| Compound | Space group | Case | Method | Remark | Result | observed |
|---|---|---|---|---|---|---|
| CdHgSeTe | R3m, #160 | - | GGA-PBE | - | density 6.444 g/cm³; mean distance to the nearest neighbour 2.739 Å; lattice constant a 4.564 Å; lattice constant c 22.26 Å; shortest distance from Hg to another atom 2.766 Å | - |
| PbCdSe2 | Cm, #8 | - | rev-vdW-DF2 | - | volume 27 Å³/atom | - |
| PbZnSe2 | P3m1, #156 | - | GGA-PBE | - | mean electron effective mass 0.38 m_e | - |
| Sr2SnZrO6 | Amm2 | - | GGA-PBE | - | longest distance from Sr to its first shell of neighbours 2.999 Å | - |
| CdHgZn2S4 | Cm, #8 | (010) plane strained biaxially by -2.4% | r²SCAN | - | longest distance from Hg to its first shell of neighbours 2.529 Å; strain normal to the (010) plane 2.734 % | - |
| CdMn2SnO6 | R3 | - | GGA-PBE | - | calculated band gap 0.0 eV | - |
| K3InF6 | Fm-3m, #225 | - | GGA-PBEsol | doubtful | hole mass (harmonic mean over directions) 2.017 m_e | - |
| CoAgCu | Imm2 | - | GGA-PBEsol | - | mean Fermi velocity 2.220 10⁵ m/s; spin polarisation near the Fermi level -76.43 %; largest spin moment on one atom 1.578 μB | - |
| In4Ga2Se5S | - | nanosheet, in-plane strain: +0.75%, biaxial | PBE+D3 | - | calculated smallest direct gap 1.767 eV | - |
| MgZnO2 | P3m1 | P3m1 order with 50% unlike pairs | GGA-PBEsol | - | lattice constant a 3.265 Å; lattice constant c 15.37 Å; density 4.273 g/cm³; mean distance to the nearest neighbour 1.971 Å | - |
| NaInS2 | R-3m | - | GGA-PBE | - | volume 22 Å³/atom | volume 20.76 Å³/atom (diffraction) |
| Ge2SbAsTe5 | P3m1, #156 | - | HSE06@PBE | doubtful: the step to a band edge, which was taken from another method's bands, may not hold here | calculated smallest direct gap 0.451 eV | - |